Calculated properties

MACE-MPA-0 (machine-learned potential) gives Ba2TaSnO6 (space group P4/mmm) a V/N of 15.0 A^3/atom.

rVV10 gives rhombohedral copper tin chloride Cu₂SnCl₆ (space group R3) (-3% (0001) biaxial strain) a V/N of 22.6 A^3/atom.

DFT-PBEsol gives tetragonal ordered Ta₀.₆₂₅Nb₀.₃₇₅ (space group P4/mmm) a V/N of 17.6 A^3/atom.

hybrid DFT (HSE06) predicts that orthorhombic hafnium zirconium nitride HfZrN (space group Pmn2₁) has a V/N of 15.6 A^3/atom.

r2SCAN+D3(BJ) predicts that zinc-blende ZnSe (space group F-43m) has a V/N of 22.4 A^3/atom. Experiment gives it a volume of 22.76 Å³/atom (diffraction).

HISS+SOC predicts that orthorhombic rubidium thallium iodide Rb₂TlI₃ (space group Immm) (-1.5% (001) biaxial strain) has a V/N of 47.3 A^3/atom.

PET-MAD-S 1.6+D3(BJ) (machine-learned potential) predicts that tetragonal zinc tin antimonide (ZnSnSb₂) (space group I-42d) (uniaxially strained by -2% along [110]) has a V/N of 30.5 A^3/atom.

DFT-PBEsol predicts that AlB2-type LuB2 (space group P6/mmm) has a V/N of 10.9 A^3/atom. As measured, it has a volume of 11.26 Å³/atom (diffraction).

HISS predicts that tetragonal Sr₂ZnO₂Cl₂ (space group I4/mmm) has a V/N of 17.9 A^3/atom.

DFT (r2SCAN) gives orthorhombic CdHg₂S₂Se (space group Cmc2₁) a V/N of 26.9 A^3/atom.

DFT (r2SCAN) gives tetragonal LaAg₄ intermetallic (space group I4/mmm) a V/N of 21.9 A^3/atom.

hybrid DFT (HSE06) gives cubic yttrium aluminum oxide Y₃AlO (space group Pm-3m) a V/N of 20.9 A^3/atom.

HSE12s gives Au2AgCu (space group P4/mmm) a V/N of 16.3 A^3/atom.

DFT-PBEsol predicts that tetragonal RbClF (space group I4/mmm) has a V/N of 24.3 A^3/atom.

DFT (r2SCAN) predicts that HgO (space group R3m) has a V/N of 17.3 A^3/atom. In experiments on HgO (Imm2), the volume is 16.13 Å³/atom (diffraction).

DFT-PBEsol predicts that cubic perovskite rubidium zinc fluoride (space group Pm-3m) has a V/N of 13.8 A^3/atom. Experimentally, RbZnF3 (P63/mmc) has a volume of 14.50 Å³/atom (diffraction).